Simulation summary

Calculations on SnMoS4 (space group Cm) (-1.5% biaxial strain in the (100) plane) with PBE+D3(BJ) yield a lattice constant a of 11.58 Å, a cell parameter along the b axis of 3.304 Å, a cell length c of 6.147 Å, a density of 4.922 g/cm3, a nearest-neighbor distance averaged over all atoms of 2.437 Å and a smallest first-neighbour distance of sulfur of 2.386 Å. Calculations on alpha-Ge3N4 with r²SCAN yield a lattice constant a of 8.223 Å, a cell length c of 5.945 Å, a density of 5.226 g/cm3, a nearest-neighbor distance averaged over all atoms of 1.834 Å, a smallest first-neighbour distance of germanium of 1.826 Å and a maximum first-shell Ge–neighbour separation r_max of 1.851 Å. As measured, it has a = 8.202, c = 5.941 Å (α) and a density of 5.25 g/cm³ (α). With GGA-PBE, we obtain for AlHf2VO8 (space group I-4) ((001) plane strained biaxially by +2.4%) a lattice constant a of 5.027 Å, a cell length c of 10.28 Å, a density of 7.196 g/cm3, a nearest-neighbor distance averaged over all atoms of 1.871 Å, a smallest first-neighbour distance of vanadium of 1.763 Å and a maximum first-shell V–neighbour separation r_max of 1.763 Å. With r²SCAN, we obtain for MgZnHf2O6 (space group R3) (-1.6% biaxial strain in the (0001) plane) a lattice constant a of 5.219 Å, a cell length c of 14.24 Å, a density of 8.047 g/cm3, a nearest-neighbor distance averaged over all atoms of 2.011 Å, a smallest first-neighbour distance of zinc of 2.039 Å and a maximum first-shell Zn–neighbour separation r_max of 2.259 Å. With GGA-PBEsol, we obtain for NdVO3 (space group Pm-3m) (at 1.5 GPa) a lattice constant a of 3.795 Å, a density of 7.389 g/cm3, a nearest-neighbor distance averaged over all atoms of 2.055 Å, a smallest first-neighbour distance of neodymium of 2.683 Å, a maximum first-shell Nd–neighbour separation r_max of 2.683 Å and a dilatation ΔV/V of -0.696 %. Experiment gives NdVO3 (Pm-3m) at ambient pressure a = 3.89 Å (diffraction). Experiment gives NdVO3 (perovskite, Pnma) at ambient pressure a density of 6.868 g/cm³ (from unit-cell volume). Calculations on MgNi2P (space group Pnma) with GGA-PBEsol yield a lattice constant a of 6.382 Å, a cell parameter along the b axis of 6.279 Å, a cell length c of 4.970 Å, a density of 5.758 g/cm3, a nearest-neighbor distance averaged over all atoms of 2.319 Å and a smallest first-neighbour distance of nickel of 2.227 Å. Measurements on it find a = 6.477, b = 6.364, c = 5.001 Å (Guinier X-ray powder diffraction, on the paper's own axes). Calculations on Ag2HgSiO4 (space group Pc) (-0.8% uniaxial strain along [010]) with GGA-PBEsol yield a lattice constant a of 5.417 Å, a cell parameter along the b axis of 6.131 Å, a cell length c of 8.586 Å, a density of 7.538 g/cm3, a nearest-neighbor distance averaged over all atoms of 1.882 Å and a smallest first-neighbour distance of mercury of 2.248 Å. Calculations on GeSi7C7Sn (space group P3m1) with GGA-PBEsol yield a lattice constant a of 3.185 Å, a cell length c of 21.77 Å, a density of 4.098 g/cm3, a nearest-neighbor distance averaged over all atoms of 1.929 Å, a smallest first-neighbour distance of carbon of 1.836 Å and a maximum first-shell C–neighbour separation r_max of 2.060 Å. With r²SCAN, we obtain for a nanosheet of WMoS3Se (uniaxial strain εyy = +1.6%, y in-plane and ⊥ shortest lattice vector) a lattice constant a of 3.207 Å, a cell parameter along the b axis of 5.657 Å, a nearest-neighbor distance averaged over all atoms of 2.429 Å, an out-of-plane distance between the outermost atoms of 3.249 Å, a smallest first-neighbour distance of molybdenum of 2.406 Å and a maximum first-shell Mo–neighbour separation r_max of 2.550 Å. Calculations on In3Al4P3As4 (space group R3m) with GGA-PBEsol yield a lattice constant a of 4.074 Å, a cell length c of 70.03 Å, a density of 4.182 g/cm3, a nearest-neighbor distance averaged over all atoms of 2.479 Å, a smallest first-neighbour distance of indium of 2.518 Å and a maximum first-shell In–neighbour separation r_max of 2.565 Å. Calculations on Cd4S3Se (space group P-43m) with GGA-PBE yield a lattice constant a of 5.999 Å, a density of 4.806 g/cm3, a nearest-neighbor distance averaged over all atoms of 2.588 Å, a smallest first-neighbour distance of cadmium of 2.578 Å and a maximum first-shell Cd–neighbour separation r_max of 2.659 Å. Calculations on SnGeSe4 (space group P2/m) ((100) plane strained biaxially by +3%) with PBE+D3(BJ) yield a lattice constant a of 5.592 Å, a cell parameter along the b axis of 3.834 Å, a cell length c of 6.661 Å, a density of 5.897 g/cm3, a nearest-neighbor distance averaged over all atoms of 2.657 Å and a smallest first-neighbour distance of germanium of 2.639 Å. Calculations on NaCuS (space group P4/nmm) ((001) plane strained biaxially by +2%) with GGA-PBEsol yield a lattice constant a of 3.940 Å, a cell length c of 6.479 Å, a density of 3.917 g/cm3, a nearest-neighbor distance averaged over all atoms of 2.562 Å, a smallest first-neighbour distance of sulfur of 2.415 Å and a maximum first-shell S–neighbour separation r_max of 2.415 Å. With LDA, we obtain for RbNa5S6 (space group Amm2) a lattice constant a of 5.217 Å, a cell parameter along the b axis of 13.31 Å, a cell length c of 7.815 Å, a density of 2.403 g/cm3, a nearest-neighbor distance averaged over all atoms of 2.487 Å and a smallest first-neighbour distance of sulfur of 2.116 Å. Calculations on Cs3CoBr5 (space group I4/mcm) (non-spin-polarized) with GGA-PBE yield a lattice constant a of 9.917 Å, a density of 3.851 g/cm3 and a nearest-neighbor distance averaged over all atoms of 2.954 Å. Measurements on Cs3CoBr5 (tetragonal, I4/mcm) find a = 9.62, c = 15.16 Å. Calculations on Hf5CN4 (space group R-3m) ((0001) plane strained biaxially by +1.5%) with LDA yield a lattice constant a of 3.226 Å, a cell length c of 38.34 Å, a density of 13.84 g/cm3, a nearest-neighbor distance averaged over all atoms of 2.250 Å, a smallest first-neighbour distance of carbon of 2.258 Å and a maximum first-shell C–neighbour separation r_max of 2.258 Å.